First-principles data

Ge5 Si4 Sn1 in Cm, #8, +0.8% strain applied along the [001] axis by GGA-PBEsol => energy difference ΔE with respect to the unstrained lattice 0.630 meV/atom, uniaxial stress σ (positive in tension) 1.156 GPa
Mo2SSe3 in P-6m2, -0.5% biaxial strain in the (0001) plane by GGA-PBEsol => harmonic mean of the directional hole effective masses 1.127 mₑ
delta-molybdenum mononitride in P6₃mc, #186, uniaxial ε_[0001] = -3%, ε⊥ = 0 by r²SCAN (remark: doubtful: the average over energy may be far from the value at the Fermi level itself, and can even change the other way) => density of states within about 0.4 eV of the Fermi energy 0.345 states/eV per atom
cotunnite hafnium(IV) oxide in Pnma, #62 by r²SCAN => first-shell O bond distance (max.) 2.266 angstrom
Ca1 O2 Sr1 in P6̄m2, #187, with the lattice vectors of BaCaO₂ by GW (G₀W₀@PBE) => calculated direct band gap 4.129 eV
Ba1 O6 Pb1 Sn1 Sr1 in Pmm2, #25 by GGA-PBE => volume per atom 15.2 Å^3/atom
N2 Ti1 W1 in R3̄m, #166 by PW91 => density of states within about 0.2 eV of the Fermi energy 0.547 states/eV per atom, mean carrier speed at the Fermi energy 5.797 10⁵ m/s
B2 rubidium iodide, under biaxial strain of +2% in the (001) plane by RPBE (remark: without LO-TO splitting) => highest Γ-point phonon frequency 31 cm⁻¹ [expt.: RbI (Fm-3m): highest zone-centre phonon 76 cm⁻¹ (film, far-infrared transmission)]
ZrTiS4 in P-4m2, at 8 GPa by LDA => relative change in volume ΔV/V0 -6.326 %
2H-carborundum, [11̄00], [0001] shear strain component = +2.25% by GGA-PBE => electron effective mass m* 0.36 mₑ [expt.: unstrained SiC (α, P63mc): electron mass 0.6 m_e (averaged effective mass)]
Hf1 Sn1 Te8 Zr2, 2D slab by r²SCAN => workfunction 5.34 eV
Cu2 Hg1 Si1 Te4 in C2, #5 by r2SCAN+D3(BJ) (remark: doubtful: it includes the strain energy of another functional's geometry) => energy relative to the ordered I4̄2m structure 19.27 meV/atom